Crystal; Space group; System; Functional; Remark; Maximum zone-center phonon frequency (no LO-TO splitting) [cm^-1]; measured
Ba2Cu2STeSe; Cm; -1% biaxial strain in the (001) plane; PET-MAD-S 1.6 (machine-learned potential); without LO-TO splitting; 269; -
NbPO₅; P4/nmm, #129; +1.6% biaxial strain in the (100) plane, other dimensions held; PBEsol; without LO-TO splitting; 1128; -
ordered Sn₀.₂₅Si₀.₇₅; P3m1, #156; on the lattice of GeSi3; r²SCAN; without LO-TO splitting; 551; -
pyrochlore Sc₂Si₂O₇; Fd3̄m, #227; -1% biaxial strain in the (111) plane; PBEsol; without LO-TO splitting; 883; -
Ga4AlBN6; R3; -2% uniaxial strain along [0001]; PBEsol; without LO-TO splitting; 801; -
Lu3GaInN5; Imm2; -; PET-OMat-S+D3(BJ) (machine-learned potential); without LO-TO splitting; 623; -
LuAsTe; P4/nmm, #129; -; r²SCAN; without LO-TO splitting; 161; -
B8 AlAs; -; +1.2% biaxial strain in the (0001) plane; GFN1-xTB (tight binding); "doubtful: it relaxed to a cell whose proportions differ from the given one's by over 8%; without LO-TO splitting"; 277; unstrained AlAs (zinc blende, F-43m): highest zone-centre phonon 363 cm⁻¹ (Raman)
Mn2NiAl3; P4/mmm; -; r²SCAN; "doubtful; without LO-TO splitting"; 332; -
VMo; P4/nmm, #129; -; LDA; without LO-TO splitting; 332; -
La₂PtCuZn₄; Amm2, #38; -; PBEsol; without LO-TO splitting; 181; -
Sc2ZrAg3; P4/mmm; -; MACE-MPA-0 (machine-learned potential); without LO-TO splitting; 167; -
Ag2InGaF6; C2/m; -; PBEsol; without LO-TO splitting; 516; -
Fe₄Ir; I4/m, #87; +3% uniaxial strain along [110]; PBEsol; without LO-TO splitting; 301; -
SrCaTe2; R-3m; -; r²SCAN; without LO-TO splitting; 195; -
TaNbV2N4; Pmm2; -; PBEsol; without LO-TO splitting; 718; -
K₂PbSe₂; P3̄m1, #164; -; PET-OMAD-S (machine-learned potential); without LO-TO splitting; 163; -
Al₂InGaN₄; Amm2, #38; -; HSE12s+SOC; without LO-TO splitting; 754; -
Y₂ZrN₃; P3̄m1, #164; at 8 GPa; HSE12s; without LO-TO splitting; 554; -
LaCuGa₂Al; I4̄m2, #119; -; PBEsol; without LO-TO splitting; 295; -
NaGeAs; R3m; -; PBEsol; without LO-TO splitting; 270; -
Sr2AgAuO4; C2/m; -; MACE-MPA-0 (machine-learned potential); without LO-TO splitting; 505; -
Cu₂CdTiS₂Se₂; Fmm2, #42; -; LDA; without LO-TO splitting; 419; -
Ba₃OSe₂; P3̄m1, #164; -; MACE-MPA-0 (machine-learned potential); without LO-TO splitting; 273; -
VGe₂; Fddd, #70; -; r²SCAN; without LO-TO splitting; 300; -
V₂CO; P4/mmm, #123; -; PBEsol; "not the ground state; without LO-TO splitting"; 556; -
LaO₂; C2/m, #12; -; PBEsol; without LO-TO splitting; 864; -
Mg6RhIn2; P-62m; -; MACE-MPA-0 (machine-learned potential); without LO-TO splitting; 228; -
Hf3TiIn; Imm2; +3% uniaxial strain along [100], other dimensions held; PBEsol; without LO-TO splitting; 208; -
NaAgC₂; P4/mmm, #123; -; MACE-MPA-0 (machine-learned potential); without LO-TO splitting; 1930; highest zone-centre phonon 1965 cm⁻¹ (powder, Raman)
LaSi₂TaO₈; I4̄, #82; -; PET-OMAD-S (machine-learned potential); without LO-TO splitting; 843; -
CsRbSF₆; P3m1, #156; -; r²SCAN; without LO-TO splitting; 614; -